[G0W0 with the Bethe-Salpeter equation (from r2SCAN)] alpha-quartz SiO2 (space group P3221) (remark: estimated for the indirect exciton, with the direct one at 8.87 eV): computed optical gap by G0W0 and the Bethe-Salpeter equation = 8.56 eV [observed: optical gap = 8.5 eV (the onset of absorption, not the exciton's peak, at 80 K, by optical absorption, on a single crystal)]
[G0W0 with the Bethe-Salpeter equation (from r2SCAN)] orthorhombic LaRhO3: computed optical gap by G0W0 and the Bethe-Salpeter equation = 1.48 eV, energy of the lowest direct exciton by G0W0 and the Bethe-Salpeter equation = 1.48 eV, computed binding energy of the exciton that the optical gap counts = 0.16 eV [observed: band gap = 1.35 eV]
[G0W0 with the Bethe-Salpeter equation (from r2SCAN)] HgGaF5 (mercury gallium fluoride) (space group C2/c) (remark: estimated for the indirect exciton, with the direct one at 4.97 eV): computed optical gap by G0W0 and the Bethe-Salpeter equation = 4.87 eV
[G0W0 with the Bethe-Salpeter equation (from r2SCAN)] Ac2NI3 (space group Pbcn): computed optical gap by G0W0 and the Bethe-Salpeter equation = 3.86 eV, energy of the lowest direct exciton by G0W0 and the Bethe-Salpeter equation = 3.88 eV, computed binding energy of the exciton that the optical gap counts = 0.35 eV